TaVO5 in Cmmm; DFT-PBE; density of states within about 0.4 eV of the Fermi level 0.164 states/eV per atom
TaRhCo2 in P4/mmm; SevenNet-0 (machine-learned potential); formation energy -0.32 eV per atom
TmP in Fm-3m; DFT-PBEsol; density 7.840 g/cm³; mean distance to the nearest neighbour 2.766 Å; lattice constant a 5.533 Å; mean distance from the P site to its 6 nearest neighbours 2.766 Å; vs lab value: density 7.669 g/cm³ (X-ray), a = 5.573 Å (NaCl type)
AuScZn2 in Fm-3m; revPBE; density of states within about 0.2 eV of the Fermi level 0.336 states/eV per atom; mean Fermi velocity 6.323 10⁵ m/s
Cu2ZnSnSe4 in I-42m, -1% uniaxial strain along [001]; PET-OMat-S (machine-learned potential); volume 23.8 Å³ per atom; vs lab value: unstrained Cu2ZnSnSe4 (I-42m): volume 22.93 Å³/atom (diffraction)
Au8O3S in P-42m, (001) plane strained biaxially by +1.6%, remaining dimensions unchanged; HSE06@PBE; computed smallest direct gap 1.372 eV
Hg5S3Se2 in I-4m2; PET-OMAD-S (machine-learned potential); elastic constant C44 21.46 GPa; Poisson's ratio (Hill average) 0.384; longitudinal speed of sound in a polycrystal 3.034 km/s; transverse speed of sound in a polycrystal 1.318 km/s; elastic Debye temperature 148.3 K
Mg2Cd3S4Se in Imm2; PET-OMat-S (machine-learned potential) (remark: without LO-TO splitting); highest zone-center phonon 294 cm⁻¹
Mg3PAs in Cmme, (100) plane strained biaxially by -1%; DFT-PBE; lattice constant a 8.578 Å; lattice constant b 8.680 Å; lattice constant c 6.054 Å; density 2.635 g/cm³; mean distance to the nearest neighbour 2.612 Å; shortest distance from As to its first shell of neighbours 2.653 Å
NiCuAl5 in R3m; PET-OMat-S (machine-learned potential); volume 14.5 Å³ per atom
bcc Fe; PET-OMat-S (machine-learned potential); shear modulus (Hill average) 81.30 GPa; Young's modulus (Hill average) 199.8 GPa; elastic constant C11 203.6 GPa; elastic constant C12 82.15 GPa; elastic constant C44 98.84 GPa; Poisson's ratio (Hill average) 0.229; vs lab value: shear modulus 84 GPa (α, bcc), Young's modulus 211.4 GPa (293 K, soft iron), C11 228 GPa (single crystal, 298 K, adiabatic), C12 140 GPa (α, 298 K), C44 118 GPa (single crystal, 300 K), Poisson's ratio 0.29 (polycrystal, 295 K)
KBiHf2O6 in Amm2; MACE-MPA-0+D3(BJ) (machine-learned potential); bulk modulus 140 GPa
TiSF2 in P4/mmm; DFT (r2SCAN); volume 17.5 Å³ per atom
GaAl2N3 in P3m1, +1% uniaxial strain parallel to [0001]; SevenNet-0 (machine-learned potential); volume 11.1 Å³ per atom
MgZn5O6 in R3, -1% biaxial strain in the (0001) plane; rigid-ion Morse (force field); volume 11.6 Å³ per atom
Rb2CuCl4 in Cmce, (001) plane strained biaxially by +1%; DFT-PBEsol; volume 27.6 Å³ per atom; vs lab value: unstrained Rb2CuCl4 (Cmce): volume 28.70 Å³/atom (diffraction)